Simulation summary

Q: What does r2SCAN meta-GGA give for Zn3Rh4Mn in Pmmm, #47?
A: The K0 is 191 GPa.

Q: What does r2SCAN meta-GGA give for Fe11Si5 in Pm-3m, #221?
A: The K0 is 230 GPa.

Q: What does r2SCAN meta-GGA give for CsGeTaS5 in P-1?
A: The K0 is 17 GPa.

Q: What does r2SCAN+rVV10 give for KBaAg2Te4 in I4mm?
A: The K0 is 33 GPa.

Q: What does r2SCAN+rVV10 give for Bi4Se5S in C2/m, #12?
A: The K0 is 34 GPa.

Q: What does r2SCAN meta-GGA give for AgCu4Sm in F-43m, #216?
A: The K0 is 116 GPa.

Task: estimate the r2SCAN meta-GGA result for bixbyite In2O3.
Answer: K0 169 GPa
When it is measured, the bulk modulus is 184 GPa (powder, synchrotron XRD in diamond anvil cell at room temperature).

Task: estimate the r2SCAN meta-GGA result for NaYSe2O6 in Pna21, #33.
Answer: K0 40 GPa

Task: estimate the r2SCAN meta-GGA result for KGd2CuSe4 in Cmcm.
Answer: K0 47 GPa

Task: estimate the r2SCAN meta-GGA result for Mg3Ga2S6 in R-3m.
Answer: K0 36 GPa

Task: estimate the r2SCAN+U result for NaCeMo2O8 in I-4.
Answer: K0 72 GPa

Task: estimate the r2SCAN meta-GGA result for HgMgGe2P4 in I-4, #82.
Answer: K0 73 GPa